Relaxed structures from a DFT study of cubic SrTiO3 (Pm-3m) with Ta on 6.25% of the Ti sites (1.0×10²¹ cm⁻³); periodic array of neutral dopants, at the undoped r2SCAN lattice

They can include metastable forms, forms that only their symmetry keeps from distorting, and reference structures, such as a clean host or a free molecule. Many lattices were held, and may come from another functional.

A doped cell (48 O, 16 Sr, 1 Ta and 15 Ti atoms), relaxed in r2SCAN on the undoped crystal's lattice:
80
Lattice="0 7.8133 7.8133 7.8133 0 7.8133 7.8133 7.8133 0" pbc="T T T"
Ta 1.953 1.953 1.953
Ti 5.86 5.86 1.953
Sr 3.938 3.938 3.938
Sr 7.808 3.912 3.912
O 5.86 5.86 3.908
Sr 3.912 7.808 3.912
Sr 7.782 7.782 3.938
O 9.767 9.767 3.918
Ti 5.86 1.953 5.86
O 5.86 3.908 5.86
Ti 1.953 5.86 5.86
O 3.908 5.86 5.86
Ti 5.86 5.86 5.86
O 7.812 5.86 5.86
Ti 9.767 5.86 5.86
O 5.86 7.812 5.86
O 9.767 7.815 5.862
Ti 5.86 9.767 5.86
O 7.815 9.767 5.862
Ti 9.767 9.767 5.899
O 11.718 9.767 5.862
O 9.767 11.718 5.862
Sr 3.912 3.912 7.808
Sr 7.782 3.938 7.782
O 5.86 5.86 7.812
O 9.767 5.862 7.815
Sr 3.938 7.782 7.782
Sr 7.808 7.808 7.808
Sr 11.725 7.808 7.808
O 5.862 9.767 7.815
O 9.767 9.767 7.82
O 13.672 9.767 7.815
Sr 7.808 11.725 7.808
O 9.767 13.672 7.815
O 9.767 3.918 9.767
Ti 5.86 5.86 9.767
O 7.815 5.862 9.767
Ti 9.767 5.899 9.767
O 11.718 5.862 9.767
O 5.862 7.815 9.767
O 9.767 7.82 9.767
O 13.672 7.815 9.767
O 3.918 9.767 9.767
Ti 5.899 9.767 9.767
O 7.82 9.767 9.767
Ti 9.767 9.767 9.767
O 11.714 9.767 9.767
Ti 13.634 9.767 9.767
O 15.615 9.767 9.767
O 5.862 11.718 9.767
O 9.767 11.714 9.767
O 13.672 11.718 9.767
Ti 9.767 13.634 9.767
O 7.815 13.672 9.767
O 11.718 13.672 9.767
O 9.767 15.615 9.767
O 9.767 5.862 11.718
Sr 7.808 7.808 11.725
O 5.862 9.767 11.718
O 9.767 9.767 11.714
O 13.672 9.767 11.718
Sr 11.725 11.725 11.725
O 9.767 13.672 11.718
O 13.673 13.673 11.722
Sr 15.595 11.751 11.751
Sr 11.751 15.595 11.751
Ti 9.767 9.767 13.634
O 9.767 7.815 13.672
O 7.815 9.767 13.672
O 11.718 9.767 13.672
O 9.767 11.718 13.672
O 13.673 11.722 13.673
O 11.722 13.673 13.673
Ti 13.673 13.673 13.673
O 15.625 13.673 13.673
O 13.673 15.625 13.673
O 9.767 9.767 15.615
Sr 11.751 11.751 15.595
O 13.673 13.673 15.625
Sr 15.595 15.595 15.595

A doped cell (48 O, 16 Sr, 1 Ta and 15 Ti atoms), relaxed in r2SCAN on the undoped crystal's lattice:
80
Lattice="0 7.8133 7.8133 7.8133 0 7.8133 7.8133 7.8133 0" pbc="T T T"
Ta 1.955 1.954 1.954
O 5.873 3.906 2.043
Ti 5.863 5.86 1.956
O 7.816 5.869 2.012
O 3.918 1.964 2.084
O 9.774 7.805 2.115
O 1.826 2.111 3.914
Sr 3.939 3.937 3.939
Sr 7.802 3.921 3.915
O 2.006 5.723 3.902
O 5.804 5.947 3.908
Sr 3.92 7.807 3.915
Sr 7.789 7.784 3.939
O 5.972 9.681 3.902
O 3.902 1.958 5.745
O 9.767 7.819 5.721
O 5.867 3.908 5.774
O 7.814 5.859 5.807
Ti 5.863 1.954 5.863
Ti 1.956 5.861 5.863
O 3.908 5.857 5.914
Ti 5.863 5.86 5.861
Ti 9.769 5.86 5.863
O 11.722 5.861 5.914
O 5.862 7.813 5.944
O 13.667 7.812 5.947
Ti 5.863 9.767 5.864
Ti 9.77 9.767 5.899
O 7.818 1.949 5.975
O 9.769 3.901 5.999
O 7.813 9.766 5.975
O 9.766 11.721 6
Sr 3.91 3.914 7.811
Sr 7.778 3.938 7.785
O 5.909 5.778 7.811
O 1.902 5.998 7.819
O 9.716 6.001 7.812
Sr 3.949 7.773 7.785
Sr 7.808 7.809 7.81
Sr 11.735 7.801 7.81
O 2.082 9.61 7.807
O 9.876 9.635 7.818
O 5.751 9.853 7.818
O 13.559 9.854 7.812
Sr 7.803 11.728 7.808
O 5.917 13.587 7.812
O 7.805 1.943 9.635
O 9.762 3.916 9.606
O 9.761 11.715 9.633
O 3.905 5.854 9.715
O 11.719 5.852 9.71
O 5.855 7.816 9.68
O 13.663 7.816 9.677
O 7.821 9.759 9.656
Ti 5.863 5.86 9.769
O 7.816 5.867 9.819
Ti 9.77 5.899 9.769
Ti 5.9 9.767 9.769
Ti 9.766 9.767 9.768
Ti 13.635 9.767 9.77
Ti 9.769 13.635 9.77
O 9.774 7.819 9.901
O 11.714 9.775 9.878
O 13.681 11.718 9.853
O 5.813 5.942 11.721
Sr 7.813 7.807 11.727
O 5.976 9.679 11.721
O 9.66 9.899 11.717
Sr 11.728 11.724 11.728
O 9.821 13.533 11.722
Sr 15.588 11.76 11.752
Sr 11.759 15.595 11.752
O 9.769 7.813 13.535
O 7.813 5.864 13.621
Ti 9.77 9.767 13.637
O 11.721 9.768 13.561
O 13.674 11.721 13.589
Ti 13.675 13.674 13.677
Sr 11.748 11.752 15.598
Sr 15.596 15.598 15.599
